DFT results

- Nb5AlSn3 (space group Cmcm): DFT (r2SCAN) formation energy -0.13 eV per atom
- A-type Pr2O3 (space group P-3m1): DFT (r2SCAN) formation energy -3.58 eV per atom [measured: formation enthalpy -436.3 kcal/mol (La2O3 type, 298 K)]
- CsPO3 (space group Pnma): DFT (r2SCAN) formation energy -2.44 eV per atom [measured: CsPO3 (P21/c): formation enthalpy -1241 kJ/mol (298.15 K, National Bureau of Standards evaluation)]
- CdSnF4 (space group C2/c): DFT (r2SCAN) formation energy -2.41 eV per atom
- NaGe2N3 (space group Cm): DFT (r2SCAN) formation energy -0.32 eV per atom
- CsVTeO6 (space group P3): r²SCAN+U formation energy -1.80 eV per atom
- LiAlPH (space group P3m1): r²SCAN+rVV10 formation energy -0.53 eV per atom
- CsSnF3 (space group Pm-3m): DFT (r2SCAN) formation energy -2.58 eV per atom
- Rb2O (space group P-3m1): r²SCAN+rVV10 formation energy -1.06 eV per atom [measured: Rb2O (Fm-3m): formation enthalpy -78.9 kcal/mol (marked doubtful in source)]
- KBa2NbO5 (space group I4/mcm): DFT (r2SCAN) formation energy -2.79 eV per atom
- DyRhSn (space group P-62m): DFT (r2SCAN) formation energy -0.97 eV per atom
- PtTe5 (space group C2/m): r²SCAN+D4 formation energy -0.15 eV per atom